Computed values

- Nb5Co (Cmmm): DFT (LDA) N(E) within ~0.2 eV of EF 0.923 states/eV per atom
- UBN (Cmcm), (100) slab, film thickness 7.1 Å: hybrid DFT (HSE06) N(E) within ~0.2 eV of EF 0.419 states/eV per atom
- CaAg4ZnGa2 (R-3m): hybrid DFT (HSE06) N(E) within ~0.2 eV of EF 0.284 states/eV per atom
- Ti3Sn (Cmcm), (110) surface, 15.0 Å film: hybrid DFT (HSE06) N(E) within ~0.2 eV of EF 0.659 states/eV per atom
- Ti6CuGa2 (P-62m): vdW-DF3-opt2 N(E) within ~0.2 eV of EF 1.152 states/eV per atom
- Ca2MgPd2 (Immm): mBEEF N(E) within ~0.2 eV of EF 0.405 states/eV per atom
- Bi2Te3-type In2Te3 (R-3m), sheet, 1 layer: DFT (LDA) N(E) within ~0.2 eV of EF 0.488 states/eV per atom
- LaYNiCu (Amm2), (110) slab, film thickness 8.5 Å: r²SCAN+rVV10 N(E) within ~0.2 eV of EF 0.994 states/eV per atom
- SrMnSb2 (P4/nmm): HSEsol (remark: not the ground state) N(E) within ~0.2 eV of EF 0.312 states/eV per atom, spin polarisation of the electronic states near the Fermi level -5.71 %, maximum atom-resolved spin moment 4.381 μ_B [experiment: SrMnSb2 (orthorhombic Pnma): ordered moment 3.8 μB (for Mn, neutron diffraction)]
- Ti5Nb (Amm2), (010) surface, 8.2 Å film: DFT (r2SCAN) N(E) within ~0.2 eV of EF 1.349 states/eV per atom
- Ti2HfMoC4 (C2/m), (010) surface, 6.2 Å film: DFT (PBEsol) N(E) within ~0.2 eV of EF 0.377 states/eV per atom
- InGa3AsSb3 (Cm), (010) slab, film thickness 11.0 Å: DFT (r2SCAN) N(E) within ~0.2 eV of EF 0.398 states/eV per atom
- Sc2ZnAl3 (P6_3/mmc), (10-10) slab, film thickness 4.6 Å: hybrid DFT (HSE06) (remark: doubtful) N(E) within ~0.2 eV of EF 0.749 states/eV per atom
- AgGa3Al (P6_3mc), (10-10) slab, film thickness 5.1 Å: DFT (PBEsol) (remark: doubtful) N(E) within ~0.2 eV of EF 0.346 states/eV per atom
- BaY2Ag3 (P4/mmm), (110) slab, film thickness 7.9 Å: DFT (r2SCAN) N(E) within ~0.2 eV of EF 1.018 states/eV per atom
- ZrTiAs2Te2 (Imm2): DFT (PBEsol) N(E) within ~0.2 eV of EF 0.124 states/eV per atom, Hill shear modulus 69.57 GPa, Young's modulus (Voigt–Reuss–Hill average) 167.6 GPa, VRH Poisson's ratio 0.204, longitudinal acoustic velocity (polycrystalline average) 5.093 km/s, transverse elastic wave velocity in the polycrystal 3.104 km/s
- TiNb2Ga2 (P4/mbm), (100) slab, film thickness 13.6 Å: DFT (PBEsol) N(E) within ~0.2 eV of EF 1.013 states/eV per atom
- ZrVSb (I4/mmm): r²SCAN+D3(BJ)-ATM N(E) within ~0.2 eV of EF 0.559 states/eV per atom
- Hf2AsP (P63/mmc), (11-20) surface, 9.2 Å film: DFT (PBEsol) N(E) within ~0.2 eV of EF 0.465 states/eV per atom
- L21 ScPd2In: rVV10 N(E) within ~0.2 eV of EF 0.528 states/eV per atom, mean Fermi velocity ⟨vF⟩ 6.150 10⁵ m/s
- V3W (Cmcm), (001) slab, film thickness 4.3 Å: DFT (r2SCAN) N(E) within ~0.2 eV of EF 1.392 states/eV per atom
- scandium monosulfide (P6_3/mmc), (10-10) slab, film thickness 9.2 Å: SCAN+rVV10 N(E) within ~0.2 eV of EF 0.612 states/eV per atom
- In4GaTe3Se2 (R-3m), (11-20) slab, film thickness 6.3 Å: DFT (PBEsol) N(E) within ~0.2 eV of EF 0.264 states/eV per atom
- IrPtNi3Al5 (P4mm), (110) slab, film thickness 8.2 Å: HSEsol N(E) within ~0.2 eV of EF 0.330 states/eV per atom